Calculated properties

formula  symmetry  case  measured  theory  remark  result
CuPt-ordered Ga2PAs  R3m  +0.8% uniaxial strain along [0001]  -  GFN1-xTB (tight binding)  -  volume per atom 23.3 Å^3/atom
FeSi-type PtAl  -  at 8 GPa  PtAl (P213) at ambient pressure: band gap = 0 eV (a metal, no gap)  optB88-vdW  -  calculated energy gap 0.00 eV
Al5NP3As  Cm  -  -  GFN1-xTB (tight binding)  without LO-TO splitting  highest-frequency Γ mode without LO–TO splitting 481 cm-1
tetragonal aluminum orthoniobate  No. 115  -  -  MACE-MPA-0 (machine-learned potential)  doubtful: the cell is unstable against strain in DFT  c11 332.0 GPa; c12 256.9 GPa; c13 78.18 GPa; c33 265.1 GPa; c44 -423.8 GPa
CuInSe2  P-4m2  +1% biaxial strain in the (001) plane  -  PBEsol+D3  -  energy relative to the unstrained structure 0.828 meV per atom; mean in-plane stress (negative in compression) 0.552 GPa
monoclinic Hf5N5O2  No. 12  -0.5% uniaxial strain along [010]  -  vdW-DF2  -  electronic DOS in a window of about ±0.4 eV centered on the Fermi energy 0.121 states/eV per atom; energy relative to the unstrained structure 0.421 meV per atom; stress along the uniaxial loading direction (positive for tension) -2.217 GPa
tetragonal Al2SbBi  No. 99  -  -  PBE+D3(BJ)  -  electronic DOS in a window of about ±0.2 eV centered on the Fermi energy 0.194 states/eV per atom; average electron speed at the Fermi level 4.680 10⁵ m/s
Cd3ZnS2Se2  P3m1  -  -  RPBE  doubtful: it includes the strain energy of another functional's geometry  E_f -0.59 eV atom⁻¹
rhombohedral GeSb2SeTe3  No. 160  -  -  rev-vdW-DF2  -  volume per atom 29.7 Å^3/atom
cubic magnesium cadmium gallium oxide (MgCdGa4O8)  No. 216  -  -  GGA-PBEsol  -  νH 0.335; polycrystalline longitudinal elastic wave velocity vl 6.660 km s⁻¹; polycrystalline shear wave velocity 3.319 km s⁻¹; Debye temperature derived from elastic moduli 498.4 K
B2 CuPd  No. 221  +2% biaxial strain in the (001) plane  -  MEAM (force field)  -  lowest optical phonon frequency at Γ (imaginary shown as negative) 164.9 cm-1
monoclinic hafnium zirconium titanium nitride (Hf2ZrTiN4)  No. 8  -  -  PET-MAD-S 1.6 (machine-learned potential)  -  lowest optical phonon frequency at Γ (imaginary shown as negative) 115.5 cm-1